{"compound": "high-temperature clinopyroxene LiCrSi2O6", "method": "r2SCAN+U", "volume per atom [A^3/atom]": 10, "experiment": "volume 10.15 Å³/atom (335 K, diffraction)"}
{"compound": "Cu3AsSe4", "space_group": "Pmn21", "method": "r2SCAN", "formation energy from the elements [eV per atom]": -0.2, "experiment": "Cu3AsSe4 (I-42m): formation enthalpy -150 kJ/mol (at 298 K, by electromotive force measurements)"}